First-principles data

CdZn2Se3 (cadmium zinc selenide) [P63mc]
functional: PET-OMat-S (machine-learned potential)
elastic tensor component C44: 19.24 GPa

Cs2Pb2Cl3Br3 [Pmmm], +0.8% uniaxial strain along [010]
functional: DFT (PBEsol)
maximum first-shell bond length around chlorine: 2.793 angstrom
mean transverse strain ε_trans: -0.087 %

Sn4S3Se5 [Cm], Cm order with 33% unlike pairs
functional: r²SCAN+D3(BJ)
remark: doubtful: it includes the strain energy of another functional's geometry
energy difference ΔE with respect to the Cm arrangement having 46% dissimilar-atom pairs: 2.157 meV/atom

intermetallic AgCu [P4/mmm], [001] axis strained uniaxially by +3%
functional: DFT (PBEsol)
volume per atom: 14.1 Å^3/atom

SnGe13 (tin germanide) [Cm]
functional: SevenNet-l3i5 (machine-learned potential)
B0: 57 GPa

ordered GeS0.2Se0.4Te0.4 [Cm], -1.5% (001) biaxial strain
functional: DFT-LDA
strain energy per atom: 2.710 meV/atom
mean in-plane stress (negative in compression): -1.304 GPa

ScPb2NbO6 (scandium lead niobium oxide) [Amm2], -1.5% (001) biaxial strain
functional: PET-OMAD-S (machine-learned potential)
strain energy per atom: 4.630 meV/atom
mean in-plane stress (negative in compression): -3.683 GPa

LiInBiCl (lithium indium bismuth chloride) [P-6m2]
functional: PET-MAD-S 1.6 (machine-learned potential)
ΔEf: -0.43 eV atom⁻¹

MgZn2O3 (magnesium zinc oxide) [P3m1], P3m1-type order, 17% pairs of dissimilar atoms
functional: r2SCAN meta-GGA
remark: doubtful: it includes the strain energy of another functional's geometry
ΔEf: -2.08 eV atom⁻¹

Hf2ZrO6 [Immm], at 9 GPa
functional: r2SCAN meta-GGA
maximum first-shell bond length around oxygen: 2.179 angstrom
volumetric change: -3.063 %

ordered PbZr0.5Ti0.5O3 [R3m]
functional: DFT-LDA
hole effective mass mh* harmonically averaged over directions: 0.584 m₀

PtS2, sheet, on the lattice of PtSe2
functional: HSEsol
ionization potential (IP): 6.83 eV

ordered Sn0.5Ge0.5 [P63/mmc]
functional: SevenNet-l3i5 (machine-learned potential)
energy relative to the F222 phase: 46.22 meV/atom

ordered ZnS0.5Te0.375Se0.125 [P3m1]
functional: DFT (PBE)
me*: 0.12 m₀

Sr2TiSnO6 (strontium titanium tin oxide) [P4/mmm]
functional: DFT (PBEsol)
ΔEf: -2.77 eV atom⁻¹

intermetallic Ti2MoFe [P2/m]
functional: DFT (PBE)
volume per atom: 14.6 Å^3/atom

ordered Sn0.25Ge0.75 [P-3m1]
functional: PET-OMat-S (machine-learned potential)
remark: without LO-TO splitting
highest optical phonon frequency at Γ: 260 cm⁻¹

15R-SiC, [0001] axis strained uniaxially by +1%
functional: PET-OMAD-S (machine-learned potential)
volume per atom: 10.4 Å^3/atom
experiment: unstrained SiC (P3m1): volume 10.34 Å³/atom (diffraction)

MoNbN2 (molybdenum niobium nitride) [P-6m2]
functional: MACE-MPA-0 (machine-learned potential)
ΔEf: -0.60 eV atom⁻¹

WReS3Se, nanosheet
functional: DFT (PBE)
DOS within ~0.2 eV of EF: 0.525 states/eV per atom

TaVP2 (tantalum vanadium phosphide) [C2], -1% (001) biaxial strain
functional: r2SCAN meta-GGA
theoretical energy band gap: 0.00 eV

ordered GeS0.5Se0.5 [Pmn21]
functional: DFT-LDA
theoretical energy band gap: 0.73 eV
experiment: GeS0.5Se0.5 (alloy, Pnma): band gap 1.38 eV (polarised absorption and photoreflectance)

In3Al2BN6 [P31m], -0.5% uniaxial strain along [0001]
functional: DFT (PBE)
remark: without LO-TO splitting
highest optical phonon frequency at Γ: 905 cm⁻¹

Ga5AlN6 (gallium aluminum nitride) [Cm]
functional: SevenNet-l3i5 (machine-learned potential)
wavenumber of the lowest-lying optical phonon at the Brillouin zone centre (negative if imaginary): 137.2 cm⁻¹